ordered ScOI0.75Br0.25 in No. 8 by DFT (LDA) → cell volume per atom 21 Å^3/atom
BaZn in No. 123 by MS2 → cell volume per atom 33 Å^3/atom
GaAl3P3As in Pmm2 by optB88-vdW → cell volume per atom 22 Å^3/atom
LuWN3 in No. 11 by PET-OMAD-S (machine-learned potential) → cell volume per atom 14 Å^3/atom
Cd2Si2Bi3Sb in No. 5 by DFT (r2SCAN) → cell volume per atom 33 Å^3/atom
Y3IrZn2 in No. 123 by MACE-MPA-0 (machine-learned potential) → cell volume per atom 22 Å^3/atom
MoSi5C6 in P3m1 by DFT-PBEsol → cell volume per atom 11 Å^3/atom
CuPt in No. 129 by hybrid DFT (HSE06) → cell volume per atom 14 Å^3/atom
CaAgSeCl in No. 166, -1.5% equibiaxial strain in (0001) by r2SCAN+D3(BJ) → cell volume per atom 24 Å^3/atom
Zn3S2Te in No. 44 by DFT-PBEsol → cell volume per atom 22 Å^3/atom
CuGeSbTe in No. 160 by DFT-PBEsol → cell volume per atom 27 Å^3/atom
L12 Pd3Sn, +1.5% equibiaxial strain in (111) by hybrid DFT (HSE06) → cell volume per atom 16 Å^3/atom [lab value: unstrained Pd3Sn (Pm-3m): volume 15.71 Å³/atom (diffraction)]
NiZnGe in No. 47 by hybrid DFT (HSE06) → cell volume per atom 15 Å^3/atom
ordered Cd0.5Zn1.5AuAg3 in No. 12 by hybrid DFT (HSE06) → cell volume per atom 17 Å^3/atom
CuAgZnSiSTe3 in P1 by HISS → cell volume per atom 26 Å^3/atom
half-Heusler ZrPtSn, under uniaxial strain of +3% in the [001] direction by hybrid DFT (HSE06) → cell volume per atom 22 Å^3/atom
ordered Mg0.5Zn0.5O in No. 187, at 3 GPa by DFT-PBEsol → cell volume per atom 11 Å^3/atom
BaCa2FeO5 in No. 71 by PET-OMat-S (machine-learned potential) → cell volume per atom 14 Å^3/atom
Sc3Sn in No. 194 by vdW-DF3-opt1 → cell volume per atom 22 Å^3/atom
TlSiS3 in P-31m, +1% biaxial strain in the (0001) plane by vdW-DF3-opt1 → cell volume per atom 23 Å^3/atom
Ti3Ir2Ge3 in No. 189 by DFT (r2SCAN) → cell volume per atom 16 Å^3/atom
Sr7CaP4 in R3m by DFT-PBEsol → cell volume per atom 40 Å^3/atom
Hf2NbIn in Cmmm by MS0 → cell volume per atom 20 Å^3/atom
lanthanum yttrium oxide in No. 164, under uniaxial strain of -1% in the [0001] direction by DFT-PBEsol → cell volume per atom 15 Å^3/atom
L12 CoPt3, +3% equibiaxial strain in (001) by DFT-PBEsol → cell volume per atom 14 Å^3/atom [lab value: unstrained CoPt3 (Pm-3m): volume 14.06 Å³/atom (diffraction)]
Rb2AuBr3Cl in No. 38 by DFT (r2SCAN) → cell volume per atom 37 Å^3/atom
NaHg2GaTe4 in No. 121 by MACE-MPA-0 (machine-learned potential) → cell volume per atom 37 Å^3/atom
ordered CdS0.6Te0.4 in No. 119 by DFT (LDA) → cell volume per atom 28 Å^3/atom
SnGeCO6 in No. 149 by MACE-MPA-0+D3(BJ) (machine-learned potential) → cell volume per atom 9 Å^3/atom
SrPtAl2 in No. 166 by hybrid DFT (HSE06) → cell volume per atom 23 Å^3/atom
RuPtO4 in No. 65 by DFT (r2SCAN) → cell volume per atom 11 Å^3/atom
SrCaNBr in No. 166 by DFT (r2SCAN) → cell volume per atom 22 Å^3/atom